Simulation summary

[r²SCAN] ditantalum nitride (P-31m, No. 162), dilute W solute (remark: it replaces Ta; with a chemical potential of -0.39 eV for the replaced atom): heat of solution from its element = 1.04 eV
[r²SCAN] ferroelectric lithium tantalate: energy above hull = 0.0 meV/atom, cohesive energy = 6.56 eV/atom, density = 7.45 g/cm³, formation energy with spin-orbit coupling = -2.943 eV/atom [experiment: density 7.45 g/cm³ (3m, single crystal), formation enthalpy -1416 kJ/mol, or -2.935 eV/atom (rhombohedral, powder, 298 K, oxide melt solution calorimetry with thermochemical cycle)]